Formula  Symmetry  System  measured  Theory  Volume per atom [Å³/atom]
cubic AgFe4Hf  F-43m, No. 216  -  -  DFT (r2SCAN)  14
trigonal Zn4Hg3CdSe8  P3m1, No. 156  +1.6% biaxial strain in the (10-10) plane  -  hybrid DFT (HSE06)  27
monoclinic CuLa2P2O  C2/m, No. 12  -1% biaxial strain in the (001) plane  -  MACE-MPA-0 (machine-learned potential)  20
TiIr7  Fm-3m  -  -  HSEsol  14
HfPdCu  I4mm  -  -  r²SCAN+D3(BJ)-ATM  16
tetragonal Co8W3Ta  P-4m2, No. 115  -  -  DFT (PBEsol)  12
cubic CdSe (cadmium selenide)  Fm-3m, No. 225  -  CdSe (P63mc): volume = 28.05 Å³/atom (diffraction)  MS-B86bl  23
Co2Si3Ge  Pn-3m  -  -  DFT (PBEsol)  13
trigonal TaLiO2  P3m1, No. 156  P3m1 order with 38% unlike pairs  -  DFT (PBEsol)  10
trigonal IrZnF6  P-31c, No. 163  -  -  hybrid DFT (HSE06)  13
tetragonal AlAu4Mg3  I4/mmm, No. 139  -  -  DFT (r2SCAN)  17
LuNiIn2  Cmcm  -1.2% biaxial strain in the (001) plane  -  DFT (PBEsol)  19
BaSrGeAs2  P21  +1.5% biaxial strain in the (001) plane  -  DFT (r2SCAN)  31
TiNbNi2Cu2  P-3m1  -  -  DFT (PBEsol)  13
rhombohedral MgPbSSe  R-3m, No. 166  -  -  PET-MAD-S 1.6 (machine-learned potential)  23
monoclinic C7H5Bi  Pc, No. 7  -  -  r²SCAN+D3(BJ)  12